DFT-PBE predicts that Cl6Cs2PbV (Fm-3m) (at the lattice parameters of Cs2VPbBr6) has a largest spin moment on one atom of 2.483 μB.
DFT-PBEsol predicts that manganese metagermanate (R3c) (at 10 GPa) (remark: not the ground state) has a largest spin moment on one atom of 4.323 μB. In the lab, MnGeO3 (orthorhombic, Pbca) at ambient pressure shows an ordered moment of 4.37 μB (for Mn, 1.1 K, Mn I site).
DFT-PBE gives Nb2Se8TaV (Cmmm) (remark: doubtful) a largest spin moment on one atom of 1.457 μB.
DFT-r2SCAN predicts that LiCr8O13 (R-3) has a largest spin moment on one atom of 2.830 μB.
DFT-r2SCAN predicts that manganese phosphorus triselenide (C2/m) has a largest spin moment on one atom of 4.346 μB. When MnPSe3 (R-3) is measured, the ordered moment is 4.67 μB (for Mn, give or take 0.15, at 15 K, by neutron total scattering, on a powder).
DFT (LDA) gives Br5CoCs3 (I4/mcm) a largest spin moment on one atom of 2.393 μB.
DFT-r2SCAN predicts that Ca5HfMn4O15 (R-3m) has a largest spin moment on one atom of 2.730 μB.
DFT-HSE06 gives CuO6TeZr (P42nm) a largest spin moment on one atom of 0.822 μB.